First-principles data

Ga2AlSb2As [Imm2]
functional: mBEEF
computed band gap: 0.89 eV

Bi2OS2 [P4/nmm]
functional: HSE12+SOC
computed band gap: 0.69 eV
lab value: optical gap = 0.99 eV (from a Tauc plot that assumes a direct transition, at an unstated temperature, by diffuse reflectance, on a powder)

MgCdSn2P4 [I-4]
functional: BEEF-vdW
computed band gap: 0.82 eV

RbNaZn2P2 [P-3m1]
functional: PBE0
computed band gap: 2.35 eV

Cs2Cd2SPo2 [C2/m], +3% uniaxial strain along [001], other dimensions held
functional: DFT-PBEsol
computed band gap: 0.98 eV

Ga2AlIn2Sb5 [R3m]
functional: TM
remark: doubtful: the cell isn't fully relaxed
computed band gap: 0.11 eV

zinc blende MgTe, (001)-plane biaxial strain: +2.4%, cell clamped out of plane
functional: DFT-PBEsol
computed band gap: 2.11 eV
lab value: unstrained MgTe (F-43m): band gap = 3.6 eV

Rh6Cu3SnSi2 [Immm]
functional: DFT (LDA)
computed band gap: 0.00 eV

CsRbK2Zn2O4 [Amm2]
functional: DFT-HSE06
computed band gap: 3.24 eV

Hf2PdH2 [I4/mmm]
functional: r²SCAN+SOC
computed band gap: 0.00 eV

Al2NP [R3m]
functional: DFT-HSE06
computed band gap: 0.37 eV

Al2PAs [Pmc21], under uniaxial strain of +0.5% in the [100] direction
functional: DSH
computed band gap: 2.55 eV